Computed values

BEEF-vdW gives Sr2Li2HfSe5 in C2/m a V/N of 25 Å^3/atom. Experimentally, unstrained NiFe (P4/mmm) has a volume of 11.49 Å³/atom (diffraction). EAM (force field) predicts that L10 NiFe (-1.5% [100] uniaxial strain) has a V/N of 10 Å^3/atom. As measured, unstrained BN (P63/mmc) has a volume of 9.04 Å³/atom (diffraction). r²SCAN+rVV10 gives h-boron nitride (+1% [11-20] uniaxial strain) a V/N of 9 Å^3/atom. optB88-vdW gives WAlS4 in Cmmm a V/N of 19 Å^3/atom. N12 gives MgCd3Hg2S6 in P3m1 a V/N of 25 Å^3/atom. MS-B86bl predicts that Ti6In2O in P4/mmm has a V/N of 16 Å^3/atom. rev-vdW-DF2 gives Sn3SSe3Te2 in P3m1 a V/N of 28 Å^3/atom. PET-OMAD-S (machine-learned potential) gives Ca2IrPtZn in Cm a V/N of 20 Å^3/atom. rVV10 predicts that ordered CdS0.6Te0.4 in I-4m2 has a V/N of 30 Å^3/atom. DFT-r2SCAN gives barium metasilicate (BaSiO3) in R-3m (+2.4% equibiaxial strain in (11-20)) a V/N of 12 Å^3/atom. WC gives BaRuAs in P4/nmm (+2% equibiaxial strain in (001)) (remark: doubtful: it relaxed to a cell whose proportions differ from the given one's by over 8%) a V/N of 25 Å^3/atom. HISS gives ordered Cd0.5Hg0.25Zn0.25S0.25Te0.75 in Amm2 a V/N of 31 Å^3/atom. r²SCAN+D3(BJ) gives ordered CdNSe1.5S1.5 in P1 a V/N of 20 Å^3/atom. DFT-r2SCAN predicts that HfTiMnCo in P4mm has a V/N of 14 Å^3/atom. r²SCAN+D3(BJ)-ATM predicts that CaGaAlSe2S2 in P21 (+1.6% biaxial strain in the (010) plane) has a V/N of 25 Å^3/atom. PET-OMat-S (machine-learned potential) gives gadolinium nickel borocarbide (GdNi2B2C) in I4/mmm a V/N of 11 Å^3/atom.